First-principles data

Calculations on Cs2PbSnBr4Cl2 (I4/mmm) with AM05 (remark: doubtful: it includes the strain energy of another functional's geometry) yield an energy of mixing from Cs2PbSnBr6 and Cs2PbSnCl6 in the Fm-3m structure of 1.352 meV/atom. Calculations on BiSbS3 (P21/m) with DFT (LDA) yield a theoretical smallest direct gap of 0.400 eV. With hybrid DFT (HSE06), we obtain for a (11-20) slab of CaMgTe2 (P3m1) (9.5 Å film) an ionization energy of 6.01 eV. Calculations on a (100) slab of ordered PdTe0.5Se1.5 (P21) (18.2 Å film) with DFT-PBE yield a theoretical band gap of 0.46 eV. Calculations on the P_{O} defect in a sheet of H2CdO2 (7.14% P) with DFT (LDA) (remark: doubtful) yield a work function of 3.40 eV. With DFT-PBEsol, we obtain for TiRu2Al (P4/mmm) (remark: doubtful: the average over energy may be far from the value at the Fermi level itself, and can even change the other way) a density of states within about 0.4 eV of the Fermi level of 0.547 states/eV per atom. Calculations on Ti5CN4 (R-3m) with DFT-PBEsol yield a density of states within about 0.4 eV of the Fermi level of 0.374 states/eV per atom. Calculations on LiAgPdH2 (Cmcm) with DFT (r2SCAN) yield a density of 6.890 g/cm³, a mean distance to the nearest neighbour of 1.823 Å, a lattice constant a of 4.498 Å, a lattice constant b of 10.65 Å, a lattice constant c of 4.492 Å and a mean distance from Ag to its nearest neighbour of 1.953 Å. Calculations on the P_{O} defect (4-fold site) in M'-type YTaO4 (12.5% P) with DFT-PBEsol yield a theoretical widest gap near the Fermi level of 0.998 eV and a theoretical gap between filled and empty levels of 0.000 eV. As measured, YTaO4 (P2/c) has an optical gap of 5.1 eV (at an unstated temperature, from absorption and luminescence, on a powder). With HSE06@PBE, we obtain for rock salt NaBr (Fm-3m) a theoretical band gap of 5.17 eV. As measured, NaBr (Fm-3m) has a band gap of 7.5 eV (NaCl structure). With DFT-PBE, we obtain for Sr2SnTiO6 (Fm-3m) a density of 5.598 g/cm³, a mean distance to the nearest neighbour of 2.147 Å, a lattice constant a of 8.038 Å and a mean distance from Sr to its 12 nearest neighbours of 2.842 Å. Calculations on MgMn (Pm-3m) with DFT (r2SCAN) yield a lattice constant a of 3.282 Å.